Calculated properties

Within MACE-MPA-0 (machine-learned potential), AlNbO₆Pb₂ (space group Amm2, #38) is found to have a lowest ω_opt(Γ) (< 0 if imaginary) of 38.51 cm⁻¹.
Within DFT (PBE), BaF₄Sr (space group P4/mmm, #123) (+2% biaxial strain in the (100) plane, other dimensions held) is found to have a lowest ω_opt(Γ) (< 0 if imaginary) of 90.87 cm⁻¹, a ⟨ε_∞⟩ of 2.250 and a n_avg (long-wavelength limit, mean over directions) of 1.500.
Within MACE-MPA-0 (machine-learned potential), Al₂Co₅Ga₃ (space group R-3m, #166) is found to have a lowest ω_opt(Γ) (< 0 if imaginary) of 108.4 cm⁻¹.
Within rev-vdW-DF2, B₂NP (space group P-3m1, #164) is found to have a lowest ω_opt(Γ) (< 0 if imaginary) of -650.9 cm⁻¹.
Within PET-MAD-S 1.6 (machine-learned potential), Ti2N (space group R-3m) is found to have a lowest ω_opt(Γ) (< 0 if imaginary) of 232.9 cm⁻¹.
Within rigid-ion Morse (force field), Sn2SiGeO8 (space group I-4) is found to have a lowest ω_opt(Γ) (< 0 if imaginary) of 44.89 cm⁻¹.
Mn₄S₂SeTe (space group P-6m2, #187) was studied in MACE-MPA-0 (machine-learned potential) (remark: not the ground state), where its lowest ω_opt(Γ) (< 0 if imaginary) equals 48.83 cm⁻¹.
Within optB88-vdW, SSeW (space group P-3m1, #164) (-1.5% uniaxial strain along [11-20]) is found to have a lowest ω_opt(Γ) (< 0 if imaginary) of 22.68 cm⁻¹.
Within PET-MAD-S 1.6 (machine-learned potential), MgPb₂Se₂Te (space group P-3m1, #164) (+0.8% uniaxial strain along [0001]) is found to have a lowest ω_opt(Γ) (< 0 if imaginary) of 45.75 cm⁻¹.
MoPt (space group P-6m2) (-3% biaxial strain in the (0001) plane) was studied in PET-OMat-S (machine-learned potential), where its lowest ω_opt(Γ) (< 0 if imaginary) equals 142.0 cm⁻¹.
rutile germanium dioxide (+1% biaxial strain in the (001) plane) was studied in DFT (PBEsol), where its lowest ω_opt(Γ) (< 0 if imaginary) equals 153.4 cm⁻¹, its ⟨ε_∞⟩ equals 4.444 and its n_avg (long-wavelength limit, mean over directions) equals 2.108. In the lab, unstrained GeO2 (P42/mnm) shows an electronic permittivity of 4.4 (along c). In the lab, unstrained GeO2 (tetragonal, rutile, P42/mnm) shows a refractive index of 2.05.
Within MACE-MPA-0 (machine-learned potential), CoNiRuSi₆ (space group P3m1, #156) is found to have a lowest ω_opt(Γ) (< 0 if imaginary) of 71.96 cm⁻¹.
Within DFT (PBEsol), LiTi2N3 (space group Cmcm) is found to have a lowest ω_opt(Γ) (< 0 if imaginary) of -293.7 cm⁻¹.
Within DFT (PBEsol), MgO₂Zn (space group R-3m, #166) (+1% uniaxial strain along [0001]) is found to have a lowest ω_opt(Γ) (< 0 if imaginary) of 103.4 cm⁻¹, a ⟨ε_∞⟩ of 4.122, a n_avg (long-wavelength limit, mean over directions) of 2.030 and a Δn (n_e − n_o) of -0.033.
Within DFT (PBEsol), InLiO (space group P4/mmm, #123) (at 2.5 GPa) is found to have a lowest ω_opt(Γ) (< 0 if imaginary) of 78.54 cm⁻¹.
Within MACE-MPA-0+D3(BJ) (machine-learned potential), hafnium oxide (space group P4₂/nmc, #137) (at 2 GPa) is found to have a lowest ω_opt(Γ) (< 0 if imaginary) of 92.05 cm⁻¹.
rock-salt SnP (space group Fm-3m) (+1.5% uniaxial strain along [001]) was studied in PET-MAD-S 1.6 (machine-learned potential), where its lowest ω_opt(Γ) (< 0 if imaginary) equals -84.71 cm⁻¹.
Cd₂HgS₂Se (space group Imm2, #44) was studied in Stillinger-Weber (force field), where its lowest ω_opt(Γ) (< 0 if imaginary) equals 77.45 cm⁻¹.
Within DFT (PBEsol), GeO₇Sc₂Si (space group Cm, #8) is found to have a lowest ω_opt(Γ) (< 0 if imaginary) of 110.7 cm⁻¹, a ⟨ε_∞⟩ of 3.725 and a n_avg (long-wavelength limit, mean over directions) of 1.930.
Within DFT (PBEsol), cubic zirconium nitride (-0.75% uniaxial strain along [001]) is found to have a lowest ω_opt(Γ) (< 0 if imaginary) of 497.1 cm⁻¹.
AlInN₆Sc₄ (space group C2/m, #12) was studied in MACE-MPA-0+D3(BJ) (machine-learned potential), where its lowest ω_opt(Γ) (< 0 if imaginary) equals 157.5 cm⁻¹.
Within PET-MAD-S 1.6 (machine-learned potential), As₃Ga₅PSb (space group Cm, #8) is found to have a lowest ω_opt(Γ) (< 0 if imaginary) of 63.18 cm⁻¹.
CdHgPBr (space group Pmm2) (+1.5% uniaxial strain along [010]) was studied in DFT (PBEsol), where its lowest ω_opt(Γ) (< 0 if imaginary) equals 51.77 cm⁻¹.
Within PET-OMAD-S (machine-learned potential), Al₃CuPt (space group P3m1, #156) (+2% biaxial strain in the (0001) plane) is found to have a lowest ω_opt(Γ) (< 0 if imaginary) of 92.40 cm⁻¹.